According to PET-MAD-S 1.6 (machine-learned potential), monoclinic Ta2NbMo3 (space group C2/m) has a Hill shear modulus of 73.85 GPa, a Hill Young's modulus EH of 191.8 GPa, a Poisson's ratio (Voigt–Reuss–Hill average) of 0.299, a longitudinal wave speed cL in a polycrystal of 4.591 km/s, an isotropic aggregate VS of 2.459 km/s and a Debye temperature derived from elastic moduli of 319.1 K.
At the PET-MAD-S 1.6 (machine-learned potential) level, hexagonal ordered YAgSi0.5Ge0.5 (space group P-6m2) (1:1 superlattice) shows a Hill shear modulus of 46.17 GPa, a Hill Young's modulus EH of 117.0 GPa, a maximum phonon frequency at Γ (simulation cell) of 288.0 cm⁻¹, a Poisson's ratio (Voigt–Reuss–Hill average) of 0.267, a longitudinal wave speed cL in a polycrystal of 4.718 km/s and an isotropic aggregate VS of 2.662 km/s.
At the MACE-MPA-0 (machine-learned potential) level, cubic Ta6RhSb (space group Pm-3) (1:1 superlattice) shows a Hill shear modulus of 81.73 GPa, a Hill Young's modulus EH of 222.6 GPa, a maximum phonon frequency at Γ (simulation cell) of 169.8 cm⁻¹, a Poisson's ratio (Voigt–Reuss–Hill average) of 0.362, a longitudinal wave speed cL in a polycrystal of 4.957 km/s and an isotropic aggregate VS of 2.307 km/s.
At the PET-OMat-S (machine-learned potential) level, orthorhombic Rb2Pt3Se2S2 (space group Cmmm) (2:2 superlattice) shows a Hill shear modulus of 5.29 GPa, a Hill Young's modulus EH of 14.61 GPa, a Poisson's ratio (Voigt–Reuss–Hill average) of 0.380, a longitudinal wave speed cL in a polycrystal of 2.057 km/s, an isotropic aggregate VS of 0.904 km/s and a Debye temperature derived from elastic moduli of 100.2 K.
According to SevenNet-l3i5 (machine-learned potential), PtAlIn (space group P4/mmm) (2 + 2 superlattice) has a Hill shear modulus of 15.70 GPa, a Hill Young's modulus EH of 44.92 GPa, a Poisson's ratio (Voigt–Reuss–Hill average) of 0.430, a longitudinal wave speed cL in a polycrystal of 3.700 km/s, an isotropic aggregate VS of 1.295 km/s and a Debye temperature derived from elastic moduli of 161.7 K.
According to PET-OMat-S (machine-learned potential), tetragonal CoRu2Sb (space group P4/mmm) (remark: not the ground state) has a Hill shear modulus of 70.41 GPa, a Hill Young's modulus EH of 187.4 GPa, a c11 of 301.8 GPa, a c12 of 81.71 GPa, a c13 of 161.7 GPa and a c33 of 250.2 GPa.
According to DFT-r2SCAN, monoclinic ordered Ba0.5Sr0.5Pb2 (space group P2/m) (1:1 superlattice) has a Hill shear modulus of 16.97 GPa, a Hill Young's modulus EH of 43.52 GPa, a Poisson's ratio (Voigt–Reuss–Hill average) of 0.282, a longitudinal wave speed cL in a polycrystal of 2.647 km/s, an isotropic aggregate VS of 1.458 km/s and a Debye temperature derived from elastic moduli of 145.8 K.
According to EAM (force field), Fe2Co2PtNi (space group P6mm) (1 + 1 superlattice) has a Hill shear modulus of 44.21 GPa, a Hill Young's modulus EH of 123.3 GPa, a maximum phonon frequency at Γ (simulation cell) of 331.1 cm⁻¹, a Poisson's ratio (Voigt–Reuss–Hill average) of 0.395, a longitudinal wave speed cL in a polycrystal of 4.655 km/s and an isotropic aggregate VS of 1.941 km/s.
According to PET-OMat-S (machine-learned potential), Mn2Co2Pt2AlGa (space group Pmn21) (2 + 2 superlattice) has a Hill shear modulus of 64.48 GPa, a Hill Young's modulus EH of 171.8 GPa, a Poisson's ratio (Voigt–Reuss–Hill average) of 0.332, a longitudinal wave speed cL in a polycrystal of 4.823 km/s, an isotropic aggregate VS of 2.416 km/s and a Debye temperature derived from elastic moduli of 339.5 K.
According to MACE-MPA-0 (machine-learned potential), orthorhombic ordered CuAsSe0.5S0.5 (space group Pmc2_1) (1:1 superlattice) has a Hill shear modulus of 19.62 GPa, a Hill Young's modulus EH of 52.57 GPa, a maximum phonon frequency at Γ (simulation cell) of 291.7 cm⁻¹, a Poisson's ratio (Voigt–Reuss–Hill average) of 0.339, a longitudinal wave speed cL in a polycrystal of 3.982 km/s and an isotropic aggregate VS of 1.964 km/s.
At the PET-OMat-S (machine-learned potential) level, Sc2MnFeCoAl (space group P21/m) (1 + 1 superlattice) shows a Hill shear modulus of 50.89 GPa, a Hill Young's modulus EH of 127.0 GPa, a Poisson's ratio (Voigt–Reuss–Hill average) of 0.248, a longitudinal wave speed cL in a polycrystal of 5.344 km/s, an isotropic aggregate VS of 3.092 km/s and a Debye temperature derived from elastic moduli of 415.2 K.
According to PET-MAD-S 1.6 (machine-learned potential), trigonal Au2In2Bi (space group P-3m1) has a Hill shear modulus of 10.89 GPa, a Hill Young's modulus EH of 31.01 GPa, a c11 of 82.13 GPa, a c12 of 60.65 GPa, a c13 of 61.76 GPa and a c33 of 80.86 GPa.
According to PET-OMAD-S (machine-learned potential), triclinic ordered Sc3Hf0.5Zr0.5 (space group P-1) (2:2 superlattice) has a Hill shear modulus of 28.74 GPa, a Hill Young's modulus EH of 73.75 GPa, a Poisson's ratio (Voigt–Reuss–Hill average) of 0.283, a longitudinal wave speed cL in a polycrystal of 4.421 km/s, an isotropic aggregate VS of 2.432 km/s and a Debye temperature derived from elastic moduli of 283.6 K.
According to PET-OMat-S (machine-learned potential), tetragonal LaAg2AlPb (space group P4/mmm) (2:2 superlattice) has a Hill shear modulus of 20.71 GPa, a Hill Young's modulus EH of 55.92 GPa, a Poisson's ratio (Voigt–Reuss–Hill average) of 0.350, a longitudinal wave speed cL in a polycrystal of 3.342 km/s, an isotropic aggregate VS of 1.606 km/s and a Debye temperature derived from elastic moduli of 185.5 K.
At the MACE-MPA-0 (machine-learned potential) level, orthorhombic Mn2Ir5Rh5 (space group Pmma) (2:2 superlattice) shows a Hill shear modulus of 157.6 GPa, a Hill Young's modulus EH of 397.9 GPa, a Poisson's ratio (Voigt–Reuss–Hill average) of 0.262, a longitudinal wave speed cL in a polycrystal of 5.604 km/s, an isotropic aggregate VS of 3.181 km/s and a Debye temperature derived from elastic moduli of 436.0 K.
According to PET-OMat-S (machine-learned potential), tetragonal LaPrS2Cl2 (space group P4mm) (1:1 superlattice) has a Hill shear modulus of 30.88 GPa, a Hill Young's modulus EH of 80.53 GPa, a maximum phonon frequency at Γ (simulation cell) of 276.1 cm⁻¹, a Poisson's ratio (Voigt–Reuss–Hill average) of 0.304, a longitudinal wave speed cL in a polycrystal of 4.752 km/s and an isotropic aggregate VS of 2.521 km/s.
At the PET-MAD-S 1.6 (machine-learned potential) level, orthorhombic TiRu3Al2 (space group Cmmm) shows a Hill shear modulus of 97.61 GPa, a Hill Young's modulus EH of 250.6 GPa, a Poisson's ratio (Voigt–Reuss–Hill average) of 0.284, a longitudinal wave speed cL in a polycrystal of 6.278 km/s, an isotropic aggregate VS of 3.449 km/s and a Debye temperature derived from elastic moduli of 478.8 K.
At the PET-MAD-S 1.6 (machine-learned potential) level, rhombohedral Ta3Ti3Ge2 (space group R-3) (2:2 superlattice) shows a Hill shear modulus of 54.54 GPa, a Hill Young's modulus EH of 144.1 GPa, a Poisson's ratio (Voigt–Reuss–Hill average) of 0.321, a longitudinal wave speed cL in a polycrystal of 4.435 km/s, an isotropic aggregate VS of 2.277 km/s and a Debye temperature derived from elastic moduli of 298.8 K.
According to SevenNet-0 (machine-learned potential), monoclinic ordered Ba0.5Sr0.5NiSn (space group Cm) (1:1 superlattice) has a Hill shear modulus of 15.54 GPa, a Hill Young's modulus EH of 40.30 GPa, a maximum phonon frequency at Γ (simulation cell) of 193.5 cm⁻¹, a Poisson's ratio (Voigt–Reuss–Hill average) of 0.297, a longitudinal wave speed cL in a polycrystal of 2.998 km/s and an isotropic aggregate VS of 1.611 km/s.
According to MACE-MPA-0 (machine-learned potential), orthorhombic Ba4Sr6PdPt (space group Pmmm) (1:1 superlattice) has a Hill shear modulus of 8.06 GPa, a Hill Young's modulus EH of 20.42 GPa, a Poisson's ratio (Voigt–Reuss–Hill average) of 0.266, a longitudinal wave speed cL in a polycrystal of 2.576 km/s, an isotropic aggregate VS of 1.454 km/s and a Debye temperature derived from elastic moduli of 130.7 K.
At the PET-OMat-S (machine-learned potential) level, TaTiSi4 (space group P2/c) (2 + 2 superlattice) shows a Hill shear modulus of 116.5 GPa, a Hill Young's modulus EH of 280.9 GPa, a Poisson's ratio (Voigt–Reuss–Hill average) of 0.206, a longitudinal wave speed cL in a polycrystal of 6.936 km/s, an isotropic aggregate VS of 4.222 km/s and a Debye temperature derived from elastic moduli of 570.1 K.
At the Stillinger-Weber (force field) level, CdZn5Se3S3 (space group R3) (1 + 1 superlattice) shows a Hill shear modulus of 37.34 GPa, a Hill Young's modulus EH of 97.56 GPa, a c11 of 137.0 GPa, a c12 of 63.34 GPa, a c13 of 53.60 GPa and a c33 of 140.5 GPa.
According to PET-OMAD-S (machine-learned potential), PdAg2Au2 (space group Pmmm) (1 + 1 superlattice) has a Hill shear modulus of 41.13 GPa, a Hill Young's modulus EH of 112.9 GPa, a Poisson's ratio (Voigt–Reuss–Hill average) of 0.373, a longitudinal wave speed cL in a polycrystal of 3.723 km/s, an isotropic aggregate VS of 1.677 km/s and a Debye temperature derived from elastic moduli of 222.2 K.
According to SevenNet-l3i5 (machine-learned potential), tetragonal W2RhCo (space group P4/mmm) has a Hill shear modulus of 76.06 GPa, a Hill Young's modulus EH of 211.9 GPa, a c11 of 455.6 GPa, a c12 of 222.0 GPa, a c13 of 276.3 GPa and a c33 of 530.2 GPa.
According to PET-MAD-S 1.6 (machine-learned potential), monoclinic ordered Hf0.5Zr0.5RuN2 (space group P2/m) has a Hill shear modulus of 153.0 GPa, a Hill Young's modulus EH of 388.8 GPa, a maximum phonon frequency at Γ (simulation cell) of 651.1 cm⁻¹, a Poisson's ratio (Voigt–Reuss–Hill average) of 0.271, a longitudinal wave speed cL in a polycrystal of 6.854 km/s and an isotropic aggregate VS of 3.841 km/s.
At the MACE-MPA-0 (machine-learned potential) level, monoclinic Zn4Ga2MgAl (space group C2/m) (1:1 superlattice) shows a Hill shear modulus of 7.39 GPa, a Hill Young's modulus EH of 21.26 GPa, a Poisson's ratio (Voigt–Reuss–Hill average) of 0.438, a longitudinal wave speed cL in a polycrystal of 3.475 km/s, an isotropic aggregate VS of 1.157 km/s and a Debye temperature derived from elastic moduli of 152.4 K.
At the PET-OMat-S (machine-learned potential) level, orthorhombic MgFePt2 (space group Pmmm) shows a Hill shear modulus of 70.16 GPa, a Hill Young's modulus EH of 184.1 GPa, a Poisson's ratio (Voigt–Reuss–Hill average) of 0.312, a longitudinal wave speed cL in a polycrystal of 4.436 km/s, an isotropic aggregate VS of 2.320 km/s and a Debye temperature derived from elastic moduli of 313.5 K.
At the PET-OMAD-S (machine-learned potential) level, hexagonal ordered Ba0.5Sr0.5O (space group P-6m2) (3:3 superlattice) shows a Hill shear modulus of 34.35 GPa, a Hill Young's modulus EH of 89.97 GPa, a Poisson's ratio (Voigt–Reuss–Hill average) of 0.310, a longitudinal wave speed cL in a polycrystal of 4.627 km/s, an isotropic aggregate VS of 2.429 km/s and a Debye temperature derived from elastic moduli of 306.8 K.
Experiment gives CuInSe2 (I-42d) a shear modulus of 21.81 GPa (polycrystal, 295 K, from pulse-echo speeds of sound) and a Young's modulus of 58.94 GPa (polycrystal, 295 K, from pulse-echo speeds of sound). According to PBEsol+D3(BJ), CuAu-ordered copper indium diselenide has a Hill shear modulus of 21.64 GPa, a Hill Young's modulus EH of 58.82 GPa, a c11 of 106.7 GPa, a c12 of 41.87 GPa, a c13 of 60.61 GPa and a c33 of 86.21 GPa.
According to PET-OMAD-S (machine-learned potential), rhombohedral Ta3Nb3GaPt (space group R-3) (2:2 superlattice) has a Hill shear modulus of 75.82 GPa, a Hill Young's modulus EH of 200.0 GPa, a Poisson's ratio (Voigt–Reuss–Hill average) of 0.319, a longitudinal wave speed cL in a polycrystal of 4.619 km/s, an isotropic aggregate VS of 2.380 km/s and a Debye temperature derived from elastic moduli of 309.5 K.
According to PET-OMat-S (machine-learned potential), MnFeCo (space group Cmmm) (1 + 1 superlattice) has a Hill shear modulus of 80.07 GPa, a Hill Young's modulus EH of 206.8 GPa, a Poisson's ratio (Voigt–Reuss–Hill average) of 0.291, a longitudinal wave speed cL in a polycrystal of 5.736 km/s, an isotropic aggregate VS of 3.113 km/s and a Debye temperature derived from elastic moduli of 459.9 K.
According to Stillinger-Weber (force field), tetragonal ordered Cd0.5Hg0.5Se (space group P-4m2) (1:1 superlattice) has a Hill shear modulus of 24.59 GPa, a Hill Young's modulus EH of 63.81 GPa, a Poisson's ratio (Voigt–Reuss–Hill average) of 0.298, a longitudinal wave speed cL in a polycrystal of 3.491 km/s, an isotropic aggregate VS of 1.874 km/s and a Debye temperature derived from elastic moduli of 205.3 K.